1. ideal β-cristobalite GeO2 (Fd-3m): rigid-ion Morse (force field) bulk modulus 117 GPa; vs experiment: GeO2 (rutile type, P42/mnm): bulk modulus 250 GPa
2. Co3IrSi8 (C2/m): PET-OMat-S (machine-learned potential) bulk modulus 163 GPa
3. AlSc<sub>2</sub>Y<sub>2</sub>N<sub>5</sub> (R3m): SevenNet-l3i5 (machine-learned potential) bulk modulus 181 GPa
4. In<sub>4</sub>PAs<sub>2</sub>Sb (Pmm2): GGA-PBEsol bulk modulus 54 GPa
5. Co<sub>2</sub>PdMn (P4mm): PET-OMat-S (machine-learned potential) bulk modulus 162 GPa
6. InAl<sub>2</sub>Sc<sub>3</sub>N<sub>6</sub> (P31m): GGA-PBEsol bulk modulus 151 GPa
7. ordered AlP<sub>0.25</sub>As<sub>0.75</sub> (Cm): GFN1-xTB (tight binding) bulk modulus 68 GPa
8. beta′-AgZn (Pm-3m): r²SCAN bulk modulus 109 GPa
9. VZr<sub>4</sub>C<sub>5</sub> (R-3m): PET-MAD-S 1.6 (machine-learned potential) bulk modulus 217 GPa
10. Co<sub>2</sub>RuNb (Pmm2): PET-OMat-S (machine-learned potential) bulk modulus 220 GPa
11. BiInNi<sub>3</sub> (P-6m2): MACE-MPA-0 (machine-learned potential) bulk modulus 99 GPa
12. ordered Ba<sub>0.25</sub>Sr<sub>0.75</sub>F<sub>2</sub> (Pm-3m): PET-MAD-S 1.6 (machine-learned potential) bulk modulus 69 GPa
13. L21 AlFe<sub>2</sub>Mn: GGA-PBEsol (remark: not the ground state) bulk modulus 223 GPa
14. Pt (Fm-3m): GGA-PBEsol bulk modulus 285 GPa; vs experiment: bulk modulus 278.3 GPa (298 K, isothermal)
15. CuSrH3 (Pm-3m): GGA-PBEsol bulk modulus 76 GPa
16. MoNb (Pm-3m): GGA-PBEsol bulk modulus 232 GPa
17. Mo<sub>3</sub>NbTaNi (Cmm2): PET-OMat-S (machine-learned potential) bulk modulus 214 GPa
18. W<sub>2</sub>Ta<sub>3</sub>C<sub>5</sub> (R-3m): PET-OMat-S (machine-learned potential) bulk modulus 331 GPa
19. Al<sub>4</sub>PAs<sub>2</sub>Sb (Pm): GGA-PBE bulk modulus 64 GPa
20. ZnSrCs<sub>2</sub>Br<sub>6</sub> (I4/m): PET-OMat-S+D3(BJ) (machine-learned potential) bulk modulus 24 GPa
21. rock-salt AlSb: DFT-LDA bulk modulus 70 GPa; vs experiment: AlSb (zincblende, F-43m): bulk modulus 58.2 GPa
22. Cu<sub>3</sub>S<sub>2</sub>Se (P3m1), at 3 GPa: GGA-PBEsol bulk modulus 105 GPa
23. SnZrBa<sub>2</sub>O<sub>6</sub> (P4/mmm): MACE-MPA-0+D3(BJ) (machine-learned potential) bulk modulus 147 GPa
24. Cd3SeTe2 (I-4m2): SevenNet-0 (machine-learned potential) bulk modulus 36 GPa
25. FeLiF<sub>4</sub> (Cmmm): GGA-PBE (remark: not the ground state) bulk modulus 53 GPa
26. Sr<sub>2</sub>BN<sub>2</sub>I (R-3m): GGA-PBEsol bulk modulus 46 GPa
27. Tl<sub>2</sub>Pt (I4/mcm): r²SCAN bulk modulus 75 GPa
28. GaP: GGA-PBEsol bulk modulus 85 GPa; vs experiment: bulk modulus 89.3 GPa
29. ordered HgS<sub>0.75</sub>Te<sub>0.25</sub> (P3m1): Stillinger-Weber (force field) bulk modulus 60 GPa
30. ordered GaAs<sub>0.5</sub>Sb<sub>0.5</sub> (P3m1): WC bulk modulus 58 GPa
31. SnO (Pmn2<sub>1</sub>): rev-vdW-DF2 bulk modulus 19 GPa; vs experiment: SnO (P4/nmm): bulk modulus 35 GPa (powder, energy-dispersive X-ray diffraction under pressure)
32. ZrS<sub>3</sub> (P2<sub>1</sub>/m): GFN1-xTB (tight binding) (remark: doubtful: it relaxed to a cell whose proportions differ from the given one's by over 8%) bulk modulus 54 GPa